Simulation summary

Zr2NbN3 (space group No. 164) / PET-OMat-S (machine-learned potential) / formation energy from the elements: -1.53 eV/atom
MgSnO2 (space group No. 99) / rev-vdW-DF2 / formation energy from the elements: -1.96 eV/atom
YAs3O8 (space group No. 8) / MACE-MPA-0 (machine-learned potential) / formation energy from the elements: -1.69 eV/atom
PtIr3Sn4 (space group R3) / DFT-PBE (remark: doubtful: it includes the strain energy of another functional's geometry) / formation energy from the elements: -0.10 eV/atom
MgNiO2 (space group No. 166) / DFT (r2SCAN) (remark: doubtful: it includes the strain energy of another functional's geometry) / formation energy from the elements: -2.06 eV/atom
Al2NP (space group No. 160) / MACE-MPA-0+D3(BJ) (machine-learned potential) / formation energy from the elements: -0.79 eV/atom
FeCoNi6 (space group No. 123) / DFT-PBE / formation energy from the elements: -0.03 eV/atom
ordered Hf0.25Zr0.75Se2 (space group No. 215) / PET-OMAD-S (machine-learned potential) / formation energy from the elements: -1.10 eV/atom
LiHgCl3 (space group No. 221) / DFT (r2SCAN) / formation energy from the elements: -0.94 eV/atom
SbB5P6 (space group No. 38) / vdW-DF-cx (remark: doubtful: it includes the strain energy of another functional's geometry) / formation energy from the elements: 0.48 eV/atom
Rb2CuNiF6 (space group No. 225) / PBE+U / formation energy from the elements: -2.47 eV/atom
aluminum antimonide (AlSb) (space group No. 123) / MACE-MPA-0 (machine-learned potential) / formation energy from the elements: 0.21 eV/atom [observed: AlSb (cubic, F-43m): formation enthalpy -0.26 eV/atom (298 K)]
silver sulphide (Ag2S) (space group No. 63), relaxed from Cmc2_1 / DFT (r2SCAN) / formation energy from the elements: -0.13 eV/atom [observed: Ag2S (α): formation enthalpy -32.6 kJ/mol (298.15 K)]
La4Si3O12 (space group No. 148) / TPSS (remark: doubtful: it includes the strain energy of another functional's geometry) / formation energy from the elements: -3.18 eV/atom
Li2Ga (space group No. 194) / DFT-PBE / formation energy from the elements: -0.21 eV/atom [observed: Li2Ga (Cmcm): formation enthalpy -73.8 kJ/mol (by direct reaction calorimetry)]
B2 NiMn / MACE-MPA-0 (machine-learned potential) / formation energy from the elements: -0.07 eV/atom
Cr4N (space group No. 215) / revPBE (remark: doubtful: it includes the strain energy of another functional's geometry) / formation energy from the elements: 0.40 eV/atom
VTaO4 (space group No. 36) / DFT-PBE / formation energy from the elements: -2.44 eV/atom
AgO2 (space group No. 63) / r2SCAN+rVV10 / formation energy from the elements: 0.35 eV/atom
VNbS4 (space group No. 65) / DFT-PBE (remark: doubtful: it includes the strain energy of another functional's geometry) / formation energy from the elements: -0.81 eV/atom
BiSbSe2 (space group No. 156) / DFT-PBE (remark: doubtful: it includes the strain energy of another functional's geometry) / formation energy from the elements: -0.27 eV/atom
NbWO4 (space group No. 187) / DFT (LDA) (remark: doubtful: it includes the strain energy of another functional's geometry) / formation energy from the elements: -2.46 eV/atom
YLaSi2O7 (space group No. 5) / DFT (LDA) (remark: doubtful: it includes the strain energy of another functional's geometry) / formation energy from the elements: -3.59 eV/atom
Co4Ti4Sn7 (space group No. 139) / DFT-PBE / formation energy from the elements: -0.17 eV/atom
ordered Sb2S1.5Te1.5 (space group No. 12) / MACE-MPA-0+D3(BJ) (machine-learned potential) / formation energy from the elements: -0.20 eV/atom
hexagonal tungsten(VI) oxide (space group No. 191) / revPBE / formation energy from the elements: -2.02 eV/atom [observed: WO3 (monoclinic, P21/c): formation enthalpy -842.7 kJ/mol (298 K)]
LiBr (space group Pm-3m) / DFT (r2SCAN) / formation energy from the elements: -1.54 eV/atom [observed: LiBr (NaCl type, Fm-3m): formation enthalpy -83.9 kcal/mol (298 K)]
SnGe3Se4 (space group Cm) / DFT-PBEsol / formation energy from the elements: -0.30 eV/atom
SiSbCl (space group No. 156) / DFT (LDA) / formation energy from the elements: -0.12 eV/atom
InAl2N3 (space group No. 8) / PET-OMat-S (machine-learned potential) / formation energy from the elements: -0.89 eV/atom
LiPdSi2 (space group No. 63) / optB88-vdW / formation energy from the elements: -0.21 eV/atom
Cd5HgSe6 (space group No. 156) / PET-OMat-S (machine-learned potential) / formation energy from the elements: -0.55 eV/atom